Simulation summary

At the HISS+SOC level, scheelite LaNbO$_4$ (uniaxial strain ε = -3% along [001]) shows a calculated band gap of 6.5 eV. Measurements on LaNbO4 (C2/c) find an optical gap of 4.35 eV (from a fit that allows for excitons, at an unstated temperature, by diffuse reflectance, on a powder). According to HSE06, orthorhombic Mg$_2$Cd$_3$SSe$_4$ (Imm2) has a calculated band gap of 2.3 eV. According to HSE06, trigonal Y$_3$PdAg$_2$ (P-3m1) has a calculated band gap of 0.0 eV. At the r2SCAN level, tetragonal ordered Sr$_{0.5}$Ca$_{0.5}$O (I4$_1$/amd) (uniaxial strain ε = +1.5% along [110]) shows a calculated band gap of 3.9 eV. At the B3PW91 level, InSb shows a calculated band gap of 0.5 eV. Measurements on it find a band gap of 0.17 eV (sphalerite, 300 K, direct). At the B1WC level, Mg2Cd3Se3Te2 (R3m) (-1.2% uniaxial strain along [0001]) shows a calculated band gap of 1.2 eV. At the HSE12s+SOC level, orthorhombic Hf$_2$TaVC$_4$ (Cmmm) (constrained to the Hf$_2$TaNbC$_4$ lattice) shows a calculated band gap of 0.0 eV. According to MN15-L, rhombohedral HgZnSSe (R3m) has a calculated band gap of 0.9 eV. At the HSEsol level, Co3Ga2B2 (Cmmm) shows a calculated band gap of 0.0 eV. At the GW (G0W0 from r2SCAN) level, AgMgAsS4 (I-4) shows a calculated band gap of 3.0 eV. According to LDA, cubic KNa$_2$As (Fm-3m) has a calculated band gap of 0.7 eV. According to SG4, V5Ru (Cmmm) (-0.75% biaxial strain in the (100) plane) has a calculated band gap of 0.0 eV. According to DD-PBE0, Ba2CaSiO5 (P-42m) has a calculated band gap of 5.4 eV. According to r2SCAN, monoclinic Cu$_2$CdGeS$_2$Se$_2$ (C2) has a calculated band gap of 0.4 eV. At the rev-vdW-DF2 level, rhombohedral Re$_4$S$_4$Te$_3$Se (R3m) shows a calculated band gap of 0.0 eV. According to r2SCAN+rVV10, K2CdSnS4 (I-42m) (+1.5% biaxial strain in the (110) plane, other dimensions held) has a calculated band gap of 2.6 eV. When unstrained K2CdSnS4 (monoclinic) is measured, the band gap is 2.2 eV. At the HSE03 level, monoclinic Y$_6$Pt$_3$Al$_2$Ga (C2) shows a calculated band gap of 0.0 eV. At the PBEsol+DMFT level, trigonal LaMnNbO$_6$ (P312) shows a calculated band gap of 2.2 eV. At the LDA level, trigonal Cd$_2$HgZn$_3$Te$_6$ (P3m1) shows a calculated band gap of 0.2 eV. At the HSE06 level, hexagonal InCu (P6$_3$/mmc) (at 5 GPa) shows a calculated band gap of 0.0 eV. According to r2SCAN, orthorhombic CdHg$_2$Zn$_3$S$_6$ (Pmm2) has a calculated band gap of 1.2 eV. At the rev-vdW-DF2 level, MgZnSi2As4 (I-4) shows a calculated band gap of 1.0 eV. According to PBEsol, orthorhombic ordered Ga$_{0.4}$Al$_{0.6}$N (Imm2) has a calculated band gap of 3.0 eV. Measurements on Ga0.4Al0.6N (alloy, P63mc) find a band gap of 5.0 eV (film, 10 K, band-edge photoluminescence peak). According to DD-r2SCANH, tetragonal Sr$_2$ScO$_3$H (I4mm) (constrained to the Sr$_2$AlO$_3$H lattice) has a calculated band gap of 6.3 eV.